LDA+U gives Mg$_{2}$HgZn$_{2}$Se$_{5}$ (magnesium mercury zinc selenide) in I$\bar{4}$m2 a computed direct band gap of 1.002 eV.

HSE gives LaAsO$_{4}$ in I4$_{1}$/amd (remark: doubtful: it includes the strain energy of another functional's geometry) an E$_{f}$ of -2.50 eV/atom. Measurements on LaAsO4 (P21/c) find a formation enthalpy of -1556.9 kJ/mol (298 K).

DFT-LDA gives Sn$_{8}$GeSi in I$\bar{4}$ a lowest optical phonon frequency at Γ (imaginary shown as negative) of 59.43 cm⁻¹.

r²SCAN gives GaAl$_{3}$As$_{2}$Sb$_{2}$ in P$\bar{4}$m2 an E$_{f}$ of -0.41 eV/atom.

HSE gives CoPt2Ni in P-1 a density of states within about 0.4 eV of the Fermi energy of 0.313 states/eV per atom, a spin polarization near E$_{F}$ of -9.63 % and a maximum atom-resolved spin moment of 2.258 μ_B.

MVS predicts that WSSe in P$\bar{3}$m1 has a computed direct band gap of 1.790 eV. In the lab, WSSe (alloy, P63/mmc) shows an optical gap of 1.77 eV (1 layer, micro-photoluminescence peak).

r²SCAN gives Sc$_{3}$As$_{2}$S in P$\bar{3}$m1 ((0001) biaxial strain, ε = +1.2%) a density of states within about 0.2 eV of the Fermi energy of 0.308 states/eV per atom, a strain energy per atom of 3.166 meV per atom and an average in-plane stress (tensile positive) of 2.100 GPa.

GGA-PBEsol predicts that Ca$_{2}$BiBr (calcium bismuth bromide) in R$\bar{3}$m (+1% axial strain in the [0001] direction) has a lowest optical phonon frequency at Γ (imaginary shown as negative) of 42.55 cm⁻¹.

r2SCAN+rVV10 predicts that PtSBr$_{2}$ in P2$_{1}$/m has an E$_{f}$ of -0.44 eV/atom.

SG4 gives B8 BaO (+2.4% axial strain in the [1$\bar{1}$00] direction) a V/N of 20.0 Å^3/atom.

GGA-PBEsol gives GaAl2NAs2 in Imm2 a density of states within about 0.4 eV of the Fermi energy of 0.050 states/eV per atom.

GGA-PBEsol gives TaWSi$_{2}$As$_{2}$ in P4mm a bulk modulus B$_{0}$ of 183 GPa.

GGA-PBEsol gives the Sc-Ti-Cu compound ScTiCu in P4/nmm an in-plane ρλ product of 7.909 10⁻¹⁶ Ω m², a c-axis resistivity–mean free path product of 18.54 10⁻¹⁶ Ω m², a ν (Hill average) of 0.323, a polycrystalline longitudinal elastic wave velocity v$_{l}$ of 5.422 km s⁻¹, a shear sound speed (polycrystalline) of 2.774 km s⁻¹ and a Debye temperature from elastic wave velocities of 361.2 K.

PET-OMAD-S (machine-learned potential) predicts that InGaAlSb$_{3}$ (indium gallium aluminum antimonide) in Cm has a V/N of 30.6 Å^3/atom.

HSE predicts that the Pd-Au-In compound Pd$_{2}$Au$_{3}$In$_{3}$ in P$\bar{6}$2m (remark: without LO-TO splitting) has an ω$_{max}$(Γ) of 185 cm⁻¹.

GGA-PBEsol gives Ca$_{4}$SSe$_{3}$ in Cmmm (remark: without LO-TO splitting) an ω$_{max}$(Γ) of 266 cm⁻¹.